compound, space group, system, measured, functional, remark, result
cubic Mg3ZnO4, "Pm-3m, #221", "-4.5% uniaxial strain along [111], other dimensions held", -, GGA-PBE, -, mean distance to the nearest neighbour 2.105 Å; shortest distance from Mg to its first shell of neighbours 2.105 Å; longest distance from Mg to its first shell of neighbours 2.105 Å
tetragonal germanium, "P43212, #96", -, "bulk modulus 76 GPa (Ge-III, st12, pressure derivative fixed at 5, compression)", PET-OMAD-S (machine-learned potential), -, bulk modulus 55 GPa
triclinic vanadyl arsenate, "P-1, #2", +1% biaxial strain in the (001) plane, -, vdW-DF2, doubtful, hole mass (harmonic mean over directions) 6.401 m_e
rhombohedral Sc3In2N5, "R-3m, #166", -1.2% uniaxial strain along [0001], -, GGA-PBEsol, -, volume 11.7 Å³ per atom
monoclinic ZrPtSe4, "P2/m, #10", +1.5% uniaxial strain along [100], -, PBE+D3(BJ), -, longest distance from Zr to its first shell of neighbours 2.687 Å; mean transverse strain -0.246 %
tetragonal GaAlSb2, "P-4m2, #115", on the lattice of GaAlBi2, -, GGA-PBE, doubtful, elastic constant C44 25.32 GPa; Poisson's ratio (Hill average) 0.185; longitudinal speed of sound in a polycrystal 3.692 km/s; transverse speed of sound in a polycrystal 2.296 km/s; elastic Debye temperature 233.8 K
trigonal Cd2Hg3ZnTe6, "P3m1, #156", P3m1 order with 30% unlike pairs, -, r²SCAN, -, volume 34.3 Å³ per atom
Fe2PtCo, Pmmm, -, -, r²SCAN, -, net magnetic moment 2.00 μB per atom
tetragonal SrBeTiPb2, "P4/nmm, #129", on the lattice of CaBeTiPb2, -, GGA-PBEsol, doubtful, net magnetic moment 0.27 μB per atom
tetragonal Ba2ZnN2, "I4/mmm, #139", -3% biaxial strain in the (100) plane, -, LDA, without LO-TO splitting, highest zone-center phonon frequency 689 cm⁻¹
tetragonal Na2CaNI, "P4/mmm, #123", -3% uniaxial strain along [100], -, PBE+D2, doubtful: the gap is so narrow that the bands may be crossed or inverted, calculated band gap 0.04 eV
trigonal NaLiSO, "P3m1, #156", at 10 GPa, -, r²SCAN, -, calculated band gap 0.00 eV
tetragonal diiron phosphide, "P4/nmm, #129", -, "Fe2P (hexagonal Fe2P type, P-62m): saturation moment per atom 0.9567 μB (magnetisation)", GGA-PBEsol, -, net magnetic moment 0.90 μB per atom
AlGaNAs, R3m, -, -, GGA-PBEsol, -, volume 17.9 Å³ per atom
trigonal Pt3TeSe5, "P3m1, #156", +3% biaxial strain in the (0001) plane, -, PBE+D3(BJ), -, lattice constant a 3.938 Å; lattice constant c 13.96 Å; density 9.813 g/cm³; mean distance to the nearest neighbour 2.581 Å; shortest distance from Pt to its first shell of neighbours 2.566 Å; longest distance from Pt to its first shell of neighbours 2.646 Å
BaSrTiHfO6, I-4, -2% biaxial strain in the (110) plane, -, GGA-PBEsol, -, lattice constant c 7.910 Å; density 7.176 g/cm³; mean distance to the nearest neighbour 2.101 Å; shortest distance from Ti to its first shell of neighbours 1.916 Å; longest distance from Ti to its first shell of neighbours 2.001 Å; strain normal to the (110) plane 1.264 %
orthorhombic Al2B2N3As, "Pmm2, #25", -, -, GGA-PBEsol, -, mean electron effective mass 0.40 electron masses
monoclinic MgZnAs2O7, "C2, #5", C2 order with 33% unlike pairs, -, GGA-PBEsol, -, hole mass (harmonic mean over directions) 3.422 m_e
cubic ZnNi2O4, "Fd-3m, #227", no spin, -, GGA-PBEsol, -, volume 9.7 Å³ per atom
Ni2Al5, I4/mmm, +2.4% uniaxial strain along [110], -, LDA, doubtful, energy relative to the unstrained cell 3.489 meV/atom
alpha-quartz GeO2, P3221, +3% biaxial strain in the (0001) plane, -, GGA-PBEsol, -, strain normal to the (0001) plane -1.389 %
orthorhombic MgZnSn4O10, "Amm2, #38", -, -, LDA, -, formation energy -2.08 eV per atom
PrYAl4, F-43m, -2% biaxial strain in the (001) plane, -, MACE-MPA-0 (machine-learned potential), -, volume 20.6 Å³ per atom
L12 zirconium trialuminide, -, -, -, vdW-DF-cx, doubtful, mean Fermi velocity 7.127 10⁵ m/s